DFT results

At the DSH level, AlAsGaP in P3m1 shows a computed max. energy gap near E_F of 2.192 eV and a computed E_LUMO − E_HOMO of 2.192 eV.
At the HSE06 level, InPSr in P3m1 shows a computed max. energy gap near E_F of 0.919 eV and a computed E_LUMO − E_HOMO of 0.919 eV.
According to LDA, a neutral O interstitial in KSO4 in P-1 (24-atom cell) has a computed max. energy gap near E_F of 3.782 eV and a computed E_LUMO − E_HOMO of 3.782 eV.
At the HSE06 level, CdMgSe₃Zn in Cm shows a computed max. energy gap near E_F of 2.367 eV and a computed E_LUMO − E_HOMO of 2.367 eV.
When undoped O4SiZn2 (willemite, R-3) is measured, the band gap is 5.4 eV. According to DD-r2SCANH, the Cr_Si defect in O₄SiZn₂ in I4̄2d (1-in-4 replacement) has a computed max. energy gap near E_F of 5.566 eV, a computed E_LUMO − E_HOMO of 5.566 eV, a net magnetic moment of the simulation cell (spin only) of 2 Bohr magnetons and a largest atomic spin magnetic moment of 1.708 Bohr magnetons.
At the DD-r2SCANH level, a neutral H interstitial in NaBe4As3 in P4/mmm (64-atom cell) shows a computed max. energy gap near E_F of 1.051 eV, a computed E_LUMO − E_HOMO of 1.051 eV and a net magnetic moment of the simulation cell (spin only) of 1 Bohr magnetons.
At the PBEsol0 level, the neutral v_Sb defect in NSbSr₂Zn in P2₁/m (calculated in a cell of 30 atoms) shows a computed max. energy gap near E_F of 0.839 eV, a computed E_LUMO − E_HOMO of 0.000 eV, a net magnetic moment of the simulation cell (spin only) of 1 Bohr magnetons and a largest atomic spin magnetic moment of 0.062 Bohr magnetons.
According to HSE06, the In_Cd defect (next to 2 Se and 2 Te) in Cd₂MgSeTe₂ in Imm2 (1-in-10 replacement) has a computed max. energy gap near E_F of 1.341 eV and a computed E_LUMO − E_HOMO of 0.000 eV.
According to HSE06, the Ni_Pd defect in F₆K₂Pd in P3̄m1 (1-in-6 replacement) has a computed max. energy gap near E_F of 3.860 eV and a computed E_LUMO − E_HOMO of 3.860 eV.
At the r2SCAN+D3(BJ)-ATM level, the neutral v_Sr defect in Sb₂Se₄Sr in Fdd2 (calculated in a cell of 28 atoms) shows a computed max. energy gap near E_F of 1.249 eV and a computed E_LUMO − E_HOMO of 0.000 eV.
According to evGW0@r2SCAN, Sb substituting for Te in KAuTe2 in P4/mbm (1 in 16) has a computed max. energy gap near E_F of 1.007 eV and a computed E_LUMO − E_HOMO of 1.007 eV.
According to HSE06, BCa₃O₃Sb in P6₃/mmc has a computed max. energy gap near E_F of 2.885 eV and a computed E_LUMO − E_HOMO of 2.885 eV.
According to GW (G0W0@r2SCAN), Ge₅Si in P2/m has a computed max. energy gap near E_F of 0.742 eV and a computed E_LUMO − E_HOMO of 0.742 eV.
At the HSE06 level, the Ga_In defect (site 2 of 6) in AlIn₆P₇ in R3m (1-in-18 replacement) shows a computed max. energy gap near E_F of 1.652 eV and a computed E_LUMO − E_HOMO of 1.652 eV.
According to PBEsol, H substituting for N in Al6C3N2 in R-3m (1 in 8) has a computed max. energy gap near E_F of 0.333 eV and a computed E_LUMO − E_HOMO of 0.333 eV.
Experimentally, undoped CuGaO2 (R-3m) has a band gap of 2.55 eV (powder, optical absorption). According to r2SCAN+rVV10, Mn substituting for Cu in delafossite CuGaO2 in R-3m (14.3% Mn) has a computed max. energy gap near E_F of 0.532 eV and a computed E_LUMO − E_HOMO of 0.000 eV.